First-principles data

MnKRb2F6 (space group No. 87), neutral F-site vacancy (4-fold site), simulation box of 30 atoms by DFT-r2SCAN => cell spin magnetic moment 13 Bohr magnetons, maximum local spin moment 4.253 Bohr magnetons
Cu3Ni (space group No. 139) by r2SCAN-L => density of states within about 0.2 eV of the Fermi energy 0.357 states/eV per atom
forsterite (magnesium orthosilicate) (space group No. 62) by DFT-r2SCAN => cell length a 10.16 Å, length of lattice vector b 5.962 Å, cell length c 4.748 Å, crystal density 3.249 g cm⁻³, mean distance to the closest neighbouring atom 1.754 Å, mean nearest-neighbour (NN) distance of silicon for a coordination number of 4 1.639 Å; vs experimental value: a = 4.756, b = 10.198, c = 5.983 Å (olivine, single crystal, 300 K, single-crystal X-ray diffraction, on the paper's own axes), density = 3.222 g/cm³ (300 K)
CrZnPO5 (space group No. 2), neutral Li interstitial, simulation box of 32 atoms by r2SCAN+rVV10 (remark: doubtful: the moment doesn't fit the electron count, so bands are partly filled on this k-mesh) => calculated largest eigenvalue gap in the neighborhood of the Fermi level 1.774 eV, calculated gap between the highest occupied and lowest unoccupied levels 0.000 eV
SnNiHf4(1 0 1) slab (space group No. 124), 8.4 Å thick by SevenNet-0 (machine-learned potential) => surface energy γ 1.40 J m⁻²
calcium metagermanate (space group No. 15), neutral Ca self-interstitial, simulation box of 40 atoms by DFT-PBEsol => calculated largest eigenvalue gap in the neighborhood of the Fermi level 2.496 eV, calculated gap between the highest occupied and lowest unoccupied levels 2.496 eV
Al4Ni2RhIr(1 1 0) slab (space group No. 123), 8.3 Å thick by DFT-r2SCAN => surface energy γ 1.83 J m⁻²
Y4CN(1 1 0) slab (space group No. 74), 10.0 Å thick by r2SCAN+rVV10+SOC (remark: doubtful: it includes the strain energy of another functional's geometry) => surface energy γ 1.12 J m⁻²
BeGeSb2(1 1 0) slab (space group No. 122), 10.3 Å thick by DFT-PBEsol => E_vac − E_CBM 4.54 eV
Cu4Ag3 (space group No. 107), Zn-on-Cu substitution (site 2 of 4), 25% Zn-doped by LDA (VWN) => density of states within about 0.4 eV of the Fermi energy 0.298 states/eV per atom
PdRu5Zr6(0 0 1) slab (space group No. 71), 6.9 Å thick by r2SCAN+rVV10 => density of states within about 0.2 eV of the Fermi energy 0.709 states/eV per atom
Al3PtMg3Ge2 (space group No. 189), Pb-on-Ge substitution, 1 out of 6 by MS-PBEl => density of states within about 0.4 eV of the Fermi energy 0.211 states/eV per atom